crystal, symmetry, functional, bulk modulus [GPa], experiment
Mg3Nb6O9F2, P-3m1, DFT-r2SCAN, 170, -
B2PN, "P3m1, #156", DFT-r2SCAN, 224, -
Zr3Ga2, "P4/mbm, #127", DFT-r2SCAN, 116, -
SrPdO2, "P4/mmm, #123", DFT-r2SCAN, 123, -
scandium oxysulfide, "P63/mmc, #194", DFT-r2SCAN, 151, -
lead tetrafluoride, "I4/mmm, #139", DFT-r2SCAN, 42, -
calcite-type gallium borate, "R-3c, #167", DFT-r2SCAN, 215, -
NaNbO2, "P63/mmc, #194", DFT-r2SCAN, 163, -
BaY2PdO5, "P4/mbm, #127", DFT-r2SCAN, 146, -
ZnIn2Al2O7, "R3m, #160", DFT-r2SCAN, 195, -
Mg2BeF6, "P-31m, #162", DFT-r2SCAN, 124, -
rock-salt thallium iodide, -, DFT-r2SCAN, 16, TlI (Cmcm): bulk modulus 17.1 GPa
boron thiophosphate, "I222, #23", r²SCAN+rVV10, 20, -
Li2Al3AsO8, "R-3m, #166", DFT-r2SCAN, 160, -
hexagonal yttrium orthoaluminate, -, DFT-r2SCAN, 188, "YAlO3 (GdFeO3-type perovskite, Pnma): bulk modulus 192 GPa (isothermal, from high-pressure compression)"
LiPbF3, Amm2, DFT-r2SCAN, 42, -
HfNF, P21/m, DFT-r2SCAN, 158, -
ZnSc2Al2O7, R3m, DFT-r2SCAN, 200, -
ScAl2N3, Cmc21, DFT-r2SCAN, 185, -
Li2BeO2, I-42d, DFT-r2SCAN, 109, -
wurtzite MgSe, P63mc, DFT-r2SCAN, 50, "MgSe (Fm-3m): bulk modulus 62.8 GPa (powder, energy-dispersive X-ray diffraction under pressure)"
LiBeN, "P4/nmm, #129", DFT-r2SCAN, 133, -
CoAl3O6, "R-3, #148", DFT-r2SCAN, 260, -
ordered Hf0.5Zr0.5O, "P-6, #174", DFT-r2SCAN, 216, -
LiDySe2, "R-3m, #166", DFT-r2SCAN, 45, -
SrPd, Cmcm, DFT-r2SCAN, 43, -
sodium hexafluoroscandate, "R3, #146", DFT-r2SCAN, 49, "Na3ScF6 (P21/c): bulk modulus 46 GPa (single crystal, high-pressure single-crystal X-ray diffraction)"
Nd3AlTi3O12, P1, DFT-r2SCAN, 186, -
Ba2YTaO6, Fm-3m, DFT-r2SCAN, 151, "bulk modulus 157 GPa (powder, synchrotron X-ray diffraction in a diamond anvil cell)"
MgMoO3, P-1, DFT-r2SCAN, 181, -
Al3IrO6, "R3, #146", DFT-r2SCAN, 253, -
aluminum tantalate, "I41md, #109", DFT-r2SCAN, 238, -